At the DFT-PBEsol level, ZrSe2 [Pca21] shows an average volume per atom of 22.4 A^3/atom. According to GFN1-xTB (tight binding), In4PAs3 [Pmm2] has an average volume per atom of 27.7 A^3/atom. At the PBE+D4 level, anti-K2NiF4-type Ca4Sb2O (-2% isotropic strain within the (001) plane) shows an average volume per atom of 24.7 A^3/atom. When unstrained Ca4Sb2O (I4/mmm) is measured, the volume is 25.53 Å³/atom (diffraction). At the BLYP level, Zr2HfO6 [I4/mmm] (at 4.5 GPa) shows an average volume per atom of 11.2 A^3/atom. According to PET-MAD-S 1.6 (machine-learned potential), ScGaAl2N4 [P-42m] has an average volume per atom of 11.6 A^3/atom. According to rev-vdW-DF2, Si3C2Ge [P3m1] has an average volume per atom of 13.9 A^3/atom. According to MACE-MPA-0 (machine-learned potential), ZnSnO3 [Cm] has an average volume per atom of 13.1 A^3/atom. According to DFT-PBE, Cu [Fm-3m] has an average volume per atom of 11.8 A^3/atom. In the lab, it shows a volume of 11.81 Å³/atom (diffraction). At the MACE-MPA-0 (machine-learned potential) level, InSn [P63/mmc] shows an average volume per atom of 29.7 A^3/atom. According to DFT-PBEsol, Cs4AsF [R-3m] has an average volume per atom of 39.0 A^3/atom. At the DFT-PBEsol level, InCu3O2 [R-3m] (+2.4% isotropic strain within the (0001) plane) shows an average volume per atom of 15.6 A^3/atom. According to PET-OMat-S+D3(BJ) (machine-learned potential), MgZnO2 [R-3m] (-0.75% uniaxial deformation along [0001]) has an average volume per atom of 9.6 A^3/atom. At the CHGNet 0.3.0 (machine-learned potential) level, NbFeCoSi [F-43m] (-3% uniaxial deformation along [110]) shows an average volume per atom of 12.6 A^3/atom. According to PET-MAD-S 1.6 (machine-learned potential), Ga6AsSb5 [Cm] (+0.5% isotropic strain within the (001) plane) has an average volume per atom of 28.0 A^3/atom. At the DFT-PBEsol level, GaSc5N6 [P-6m2] (-1.5% uniaxial deformation along [0001]) shows an average volume per atom of 12.7 A^3/atom. At the DFT (LDA) level, PbO [Pmn21] (remark: doubtful) shows an average volume per atom of 17.8 A^3/atom. When PbO (P4/nmm) is measured, the volume is 19.65 Å³/atom (30 K, diffraction). At the PET-MAD-S 1.6 (machine-learned potential) level, AlB2-type TaB2 [P6/mmm] shows an average volume per atom of 9.1 A^3/atom. Experimentally, it has a volume of 8.90 Å³/atom (diffraction). At the CHGNet 0.3.0+D3(BJ) (machine-learned potential) level, beta-Si3N4 [P63/m] shows an average volume per atom of 10.4 A^3/atom. As measured, Si3N4 (P63/m) has a volume of 10.39 Å³/atom (150 K, diffraction). At the PBE+D3(BJ) level, BiSbTe3 [R3m] shows an average volume per atom of 32.6 A^3/atom. At the PET-OMat-S (machine-learned potential) level, Mn3GaN [Pm-3m] (+1.6% isotropic strain within the (001) plane) shows an average volume per atom of 11.0 A^3/atom. Measurements on unstrained Mn3GaN (Pm-3m) find a volume of 11.85 Å³/atom (diffraction). According to PET-OMat-S (machine-learned potential), Pb3SnRu2O9 [P4/mmm] (+1.5% isotropic strain within the (001) plane) has an average volume per atom of 13.4 A^3/atom. According to MACE-MPA-0 (machine-learned potential), Sn2Ge7Si3 [P3m1] has an average volume per atom of 24.5 A^3/atom. According to DFT-r2SCAN, TaNbAs2 [Imm2] (-0.5% isotropic strain within the (001) plane) has an average volume per atom of 17.4 A^3/atom. According to SevenNet-0 (machine-learned potential), Rb2SrSnBr6 [P21/c] has an average volume per atom of 39.4 A^3/atom. According to DFT-PBE, Ni2Ge [P63/mmc] has an average volume per atom of 12.0 A^3/atom. At the PET-OMAD-S+D3(BJ) (machine-learned potential) level, InSbSe2Te [R3m] shows an average volume per atom of 25.5 A^3/atom. According to DFT (LDA), Ru2Rh [C2/c] (+1.2% uniaxial deformation along [001]) has an average volume per atom of 13.1 A^3/atom. At the PBE+D3(BJ) level, Al2Te3 [P-3m1] shows an average volume per atom of 26.6 A^3/atom. According to DFT-PBEsol, Zr6NiZn [Pm-3] (+1.6% uniaxial strain along [111]) has an average volume per atom of 19.4 A^3/atom. According to DFT-PBEsol, Sn2SiGeSe8 [P-1] (at 1 GPa) has an average volume per atom of 23.9 A^3/atom. At the PET-MAD-S 1.6 (machine-learned potential) level, In2Ga5As7 [P1] (-2.4% isotropic strain within the (100) plane) shows an average volume per atom of 23.6 A^3/atom. According to DFT (LDA), BiSbSe2Te [R3m] (-1.2% isotropic strain within the (0001) plane) has an average volume per atom of 27.8 A^3/atom.